First-principles data

With PET-OMat-S (machine-learned potential), we obtain for Sc3NTe3 (space group P-62m) (remark: without LO-TO splitting) a highest phonon wavenumber at q = 0 (without LO–TO splitting) of 624 1/cm.

Calculations on Sn2ZrTiO6 (space group P4mm) with WC yield a calculated electronic band gap of 0.89 eV.

With rev-vdW-DF2, we obtain for Nb2Si6C5Ge3 (space group P3m1) a density of electronic states g(E) within roughly 0.4 eV on either side of the Fermi level of 0.299 states/eV per atom.

Calculations on MoTi2Al (space group Fm-3m) with PET-OMat-S (machine-learned potential) yield a speed of sound (longitudinal, polycrystalline) of 6.081 km s⁻¹, a polycrystalline shear wave velocity of 2.867 km s⁻¹ and an elastic Debye temperature θ_D of 381.0 K.

Calculations on Ba2LaTi3O9 (space group P-3m1) with revPBE yield a density of electronic states g(E) within roughly 0.4 eV on either side of the Fermi level of 0.198 states/eV per atom.

Calculations on NbTi2VO8 (space group Cm) with r2SCAN yield a formation enthalpy of -3.10 eV per atom.

Calculations on AuCuMn2As2 (space group P-4m2) with PBEsol yield a calculated electronic band gap of 0.00 eV.

Calculations on ScBiAl2O6 (space group R3) with MACE-MPA-0 (machine-learned potential) (remark: without LO-TO splitting) yield a highest phonon wavenumber at q = 0 (without LO–TO splitting) of 705 1/cm.

With PBEsol, we obtain for Co2CuAl2 (space group R3m) a cell volume per atom of 12.4 Å³/atom.

With PBE0, we obtain for SnSi9 (space group I-4m2) (-1% uniaxial deformation along [001]) a calculated electronic band gap of 1.44 eV.

Calculations on wurtzite SiGe (-0.75% uniaxial deformation along [1-100]) with LDA yield a strain energy of 0.600 meV atom⁻¹ and a uniaxial stress (tension positive) of -1.247 GPa.

With r2SCANh, we obtain for Ga2AlN3 (space group P3m1) (P3m1 order with 33% unlike pairs) a calculated minimum direct energy gap of 3.658 eV. In experiments on Ga2AlN3 (alloy, P63mc), the band gap is 4.09 eV (film, photoluminescence peak).